Simulation summary

compound & space group & system & functional & remark & result & expt. \\
\hline
cubic double perovskite Sr$_{2}$CrNbO$_{6}$ & - & ISPIN = 1 & PBEsol+U & doubtful: it includes the strain energy of another functional's geometry & ΔE vs. ferromagnetic start 2968 meV per Cr atom & - \\
rubidium telluride RbTe & #55 & +0.8% uniaxial deformation along [100] & LDA & - & harmonic average of the effective mass of holes over crystal directions 0.548 m0; E$_{strain}$ 0.156 meV atom⁻¹; uniaxial stress σ (positive in tension) 0.176 GPa & - \\
CaGe$_{2}$S$_{3}$ & #139 & lattice parameters set to CaSn$_{2}$S$_{3}$ values & HSE06 & - & ⟨d$_{NN}$⟩ 2.640 angstrom; average of the 6 shortest interatomic distances from the Ge site 2.865 angstrom & - \\
ordered MnSe$_{0.5}$Te$_{0.5}$ & #59 & - & SCAN+rVV10 & not the ground state & net magnetization 2.5 μB per atom & - \\
ordered Ga$_{0.25}$Sc$_{0.75}$N & #44 & - & GAM & - & cell volume per atom 13 Å³/atom & - \\
2H-GaSb & - & - & AM05 & - & theoretical energy band gap 0.0 eV & GaSb (P63mc): band gap = 0.84 eV (nanostructure, monochromated valence EELS onset) \\
ordered AgTe$_{0.5}$S$_{0.5}$ & #36 & - & MACE-MPA-0 (machine-learned potential) & - & min. optical phonon freq. at Γ (imag. as negative) 17.19 cm⁻¹ & - \\
C$_{18}$H$_{14}$O$_{2}$Se$_{2}$ & #2 & - & r²SCAN+D3(BJ) & - & theoretical energy band gap 0.7 eV & - \\